First-principles data

| Formula | Space group | Case | Method | Remark | Result | experiment |
|---|---|---|---|---|---|---|
| monoclinic In1 Nb1 O4 | #15 | - | HSE06 | - | calculated energy band gap 4.0 eV | - |
| monoclinic Ge1 Pd2 Si1 Ti2 | #11 | under 8 GPa pressure | GAM | - | average volume per atom 14 Å3/atom | - |
| tetragonal Ba2 Cd1 H6 | #139 | - | WC | without LO-TO splitting | highest optical phonon frequency at Γ 1229 cm^-1 | - |
| Ga2SeS | Cm | -2% uniaxial strain along [100] | GW (G0W0 from PBEsol) | doubtful: the step to a band edge, which was taken from another method's bands, may not hold here | calculated energy band gap 2.1 eV | - |
| triclinic Co3 Ni4 Ru1 Si4 | #2 | biaxially strained by +2% in the (100) plane | r2SCAN | - | longest Si–neighbour distance in the first coordination sphere 2.935 Å; ε⊥ (normal to the (100) plane) -1.639 % | - |
| triclinic C14H12O8S4 | #2 | uniaxial strain ε = +2.4% along [100] | rVV10 | - | average volume per atom 11 Å3/atom | unstrained C14H12O8S4 (P-1): volume = 11.43 Å³/atom (100 K, diffraction) |
| trigonal Co3 Mo1 Ru6 | #156 | biaxially strained by +1% in the (10-10) plane | PBEsol | - | density of states within about 0.2 eV of the Fermi energy 1.020 states/eV per atom; degree of spin polarisation around EF -7.83 %; highest spin moment of any atom 1.472 μ_B; strain energy 4.426 meV/atom; mean in-plane normal stress in the tension-positive convention 5.297 GPa | - |
| cubic Mo3 Zn1 | #223 | - | LDA | - | density of states within about 0.2 eV of the Fermi energy 0.660 states/eV per atom | - |
| orthorhombic Ge1 Rb2 Sb2 | #72 | - | SevenNet-0+D3(BJ) (machine-learned potential) | without LO-TO splitting | highest optical phonon frequency at Γ 198 cm^-1 | - |
| BaLaNSe | Pca21 | - | AM05 | - | calculated energy band gap 1.3 eV | - |
| PaRu2In | Fm-3m | -1.6% biaxial strain in the (001) plane | PBEsol | - | density 12.70 g cm⁻³; mean nearest-neighbor separation 2.856 Å; distance from protactinium to the closest atom in its first coordination shell 2.856 Å; longest Pa–neighbour distance in the first coordination sphere 2.856 Å; ε⊥ (normal to the (001) plane) 2.929 % | - |
| NpNi2Si2 | I4/mmm | +2.25% biaxial strain in the (110) plane | PBEsol | doubtful | strain energy 10.86 meV/atom; mean in-plane normal stress in the tension-positive convention 5.197 GPa | - |
| orthorhombic Al2 Co1 Sn1 | #63 | fixed CoGaAl2 cell | r2SCAN | - | mean nearest-neighbor separation 2.430 Å; mean Sn-site bond distance (CN = 13) 2.818 Å | - |
| monoclinic Mn7 Ni3 | #12 | - | PBEsol | not the ground state; doubtful | calculated energy band gap 0.0 eV | - |
| tetragonal Cu1 V1 | #123 | - | r2SCAN | - | average volume per atom 12 Å3/atom | - |
| Hf2GeSiO8 | P2/m | - | HSE06 | - | calculated energy band gap 3.5 eV | - |